r²SCAN+D3(BJ) predicts that Sr2HfS4 (Pbam) has an average high-frequency dielectric constant of 5.389 and an orientationally averaged refractive index in the long-wavelength limit of 2.321. N12 gives Cs2YbCl4 (I4/mmm) (external pressure of 4.5 GPa) a lowest q = 0 optical phonon frequency ν_opt (minus sign if imaginary) of 51.82 cm^-1. rVV10 predicts that O (P42/mnm) has a maximum local spin moment of 0.644 Bohr magnetons. GAM predicts that LaCu3Al2 (P6/mmm) has a theoretical energy gap of 0.00 eV. r²SCAN predicts that Cd4ZnS3Se2 (Imm2) has a lowest q = 0 optical phonon frequency ν_opt (minus sign if imaginary) of 36.38 cm^-1, a lattice thermal conductivity at room temperature, averaged over x, y and z of 4.808 W m-1 K-1 and a direction-averaged lattice contribution to the thermal conductivity at room temperature with every element isotopically pure of 4.887 W m-1 K-1. PBEsol gives HfRh4Zn2Al (P4/mmm) a bulk modulus K of 206 GPa. r²SCAN gives TiTe2 (Fdd2) an atomic volume of 30.1 Å³ per atom. Measurements on TiTe2 (P-3m1) find a volume of 26.76 Å³/atom (diffraction). MACE-MPA-0 (machine-learned potential) gives L12 TiCo3 (Pm-3m) (-3.6% biaxial strain in the (111) plane, other dimensions held) a lowest q = 0 optical phonon frequency ν_opt (minus sign if imaginary) of 176.8 cm^-1. WC gives wurtzite AlAs (P63mc) an E − EZB of 5.19 meV/atom. PBEsol gives Ca6ZrO8 (Fm-3m) a CBM effective mass of 0.71 mₑ. MN12-SX gives Mg4AsPN6 (Cm) a theoretical energy gap of 4.61 eV. BLYP predicts that Ti2CuAl (Amm2) (on the lattice of Sc2CuAl) has a density of states N(E) averaged over approximately EF ± 0.2 eV of 1.504 states/eV per atom and a Fermi-surface average of vF of 1.790 10⁵ m/s. HSE06 predicts that VZn3 (Cmcm) has a theoretical energy gap of 0.00 eV. r²SCAN gives V2TaSn (Cmcm) a theoretical density of 10.28 g cm⁻³, an avg. NN distance rNN of 2.665 Å, a length of lattice vector a of 6.102 Å, a b-axis length of 9.364 Å, a unit cell dimension c of 4.540 Å and a mean bond length between the V site and its 12 nearest neighbours of 2.853 Å. HSE06 predicts that AgCu2Zn4 (I4/mmm) (cell parameters taken from MgCu2Zn4) has a density of states N(E) averaged over approximately EF ± 0.2 eV of 0.207 states/eV per atom. r²SCAN predicts that Cd4STe3 (P3m1) has a ΔEf of -0.59 eV per atom. r²SCAN predicts that Cs2AgRhCl6 (P-3m1) (-2% biaxial strain in the (10-10) plane) has an atomic volume of 28.6 Å³ per atom. optB88-vdW predicts that Ga3Al2N4P (R3m) (+0.5% (10-10) biaxial strain) has a density of states N(E) averaged over approximately EF ± 0.2 eV of 0.065 states/eV per atom. r²SCAN gives Nb4AuGaC2 (P-6m2) a theoretical density of 9.336 g cm⁻³, an avg. NN distance rNN of 2.350 Å, a length of lattice vector a of 3.160 Å, a unit cell dimension c of 13.62 Å and a mean bond length between the Ga site and its 12 nearest neighbours of 2.996 Å. PBEsol gives MgTiGa2 (P4/mmm) (-0.8% axial strain in the [001] direction) a lowest q = 0 optical phonon frequency ν_opt (minus sign if imaginary) of 144.8 cm^-1. PBEsol predicts that PbSnSSe (R-3m) (-1% (0001) biaxial strain) has an atomic volume of 25.7 Å³ per atom. PBEsol predicts that YSc2InN4 (Pmm2) has an atomic volume of 12.3 Å³ per atom. HSE06 gives In2GaBi3 (Cm) a lowest q = 0 optical phonon frequency ν_opt (minus sign if imaginary) of 20.73 cm^-1. r²SCAN predicts that ZnScGaSe3Te (P1) has a length of lattice vector a of 5.908 Å, a b-axis length of 6.045 Å, a unit cell dimension c of 6.886 Å, a theoretical density of 4.577 g cm⁻³, an avg. NN distance rNN of 2.479 Å and a mean interatomic distance between selenium and its 3 nearest neighbouring atoms of 2.493 Å.